Computed values

Compound	Space group	System	Method	Volume per atom [A^3/atom]	lab value
tetragonal Al5NiCoRu3	P4mm	external pressure of 8 GPa	r²SCAN	12	-
tetragonal BiSrCs	P4/nmm	external pressure of 1 GPa	GGA-PBEsol	46	-
tetragonal ordered Au3In0.5Al0.5	P4/mmm	-	r2SCAN+SOC	17	-
CuFeS2	I-4	-	SevenNet-0 (machine-learned potential)	18	CuFeS2 (I-42d): volume 18.22 Å³/atom (diffraction)
tetragonal InPd2Hf	P4/mmm	+1.5% uniaxial strain parallel to [100]	r2SCAN+SOC	18	-
orthorhombic CuY2Ge6	Amm2	-2% uniaxial strain parallel to [010]	r²SCAN	19	-
rhombohedral NiRh4	R-3m	-	r²SCAN	13	-
trigonal Zn2CaO3	P3m1	external pressure of 3 GPa	GGA-PBEsol	13	-
tetragonal Pt5MgP	P4/mmm	-	GGA-PBEsol	15	-
trigonal Ga2Pt2ScSr	P-3m1	-	HSE	21	-
tetragonal MnLa2BaS5	I4/mcm	treated as non-magnetic	r²SCAN	24	MnLa2BaS5 (I4/mcm): volume 24.40 Å³/atom (diffraction)
monoclinic Ag3Au2Ni4	C2/m	-	GGA-PBEsol	14	-